Simulation summary

At the r2SCAN level, Nb3Mn2Ge3O (space group #193) shows a volume of 14.2 Å³ per atom.
According to PBE, Rb2AuTaSe4 (space group #70) has a volume of 34.0 Å³ per atom.
At the r2SCAN level, R-phase nickel titanium (space group #147) shows a volume of 13.3 Å³ per atom. Measurements on it find a volume of 13.66 Å³/atom (diffraction).
According to r2SCAN, MgNi (space group #221) has a volume of 13.7 Å³ per atom.
At the r2SCAN level, Ca2CuAs2 (space group #194) shows a volume of 22.8 Å³ per atom.
At the r2SCAN level, CsKNiAs2 (space group #63) shows a volume of 30.2 Å³ per atom.
At the PBE level, WOs3 (space group P63/mmc) shows a volume of 14.7 Å³ per atom.
According to r2SCAN, Si6P3H11 (space group #1) has a volume of 17.8 Å³ per atom.
At the r2SCAN level, ScMgGa (space group #194) shows a volume of 19.6 Å³ per atom.
At the optB86b-vdW level, MgHfIrIn (space group F-43m) shows a volume of 17.6 Å³ per atom.
At the r2SCAN level, VCuAl (space group #194) shows a volume of 13.8 Å³ per atom.
According to HSE06, LaAlTeO6 (space group P312) has a volume of 12.9 Å³ per atom.
At the PBE level, La4N2Se3 (space group #12) shows a volume of 27.1 Å³ per atom.
At the r2SCAN level, Cs3AgO (space group P63/mmc) shows a volume of 40.6 Å³ per atom.
According to HSE06, A-type lutetium(III) oxide has a volume of 12.8 Å³ per atom. When Lu2O3 (I213) is measured, the volume is 14.02 Å³/atom (diffraction).
According to r2SCAN, SrUON2 (space group #62) has a volume of 15.4 Å³ per atom.
According to r2SCAN, arsenic (As) (space group #166) has a volume of 28.4 Å³ per atom. As measured, As (Cmce) has a volume of 22.13 Å³/atom (diffraction).
At the r2SCAN+rVV10 level, PrThSbTe (space group #216) (spin polarization neglected) shows a volume of 28.8 Å³ per atom.
At the HSEsol level, BiCuTeBr2 (space group P-3m1) shows a volume of 30.4 Å³ per atom.
At the r2SCAN level, RbNaSi2H6 (space group Cm) shows a volume of 16.5 Å³ per atom.
According to r2SCANh, LiMgP (space group P-43m) has a volume of 18.2 Å³ per atom.
At the r2SCAN level, GdMg8Rh (space group #83) shows a volume of 22.0 Å³ per atom.
According to r2SCAN, Rb2NiO2 (space group I4/mmm) has a volume of 22.6 Å³ per atom. Experiment gives Rb2NiO2 (I4/mmm) a volume of 22.82 Å³/atom (diffraction).
At the r2SCAN level, Ac2NiCoO6 (space group P4/mmm) shows a volume of 11.8 Å³ per atom.
According to r2SCAN+rVV10, LiH2AsO4 (space group P1) has a volume of 10.3 Å³ per atom. Experimentally, LiH2AsO4 (Pna21) has a volume of 11.31 Å³/atom (diffraction).
According to r2SCAN+U, Na2Mn2GaO4F (space group #166) has a volume of 11.6 Å³ per atom.
At the r2SCAN level, PaGe2Si (space group #123) shows a volume of 18.6 Å³ per atom.
At the PBE level, mercury indium sulfide thiospinel shows a volume of 24.1 Å³ per atom. When it is measured, the volume is 22.57 Å³/atom (diffraction).
At the r2SCAN+U level, SrLaVO4 (space group #107) shows a volume of 13.5 Å³ per atom.
According to r2SCAN+rVV10, BaP2 (space group P21/c) has a volume of 26.6 Å³ per atom.
According to r2SCAN+rVV10, TlAuSe (space group #63) has a volume of 28.1 Å³ per atom.
At the r2SCAN+rVV10 level, Y6FeBi2 (space group #189) shows a volume of 28.1 Å³ per atom.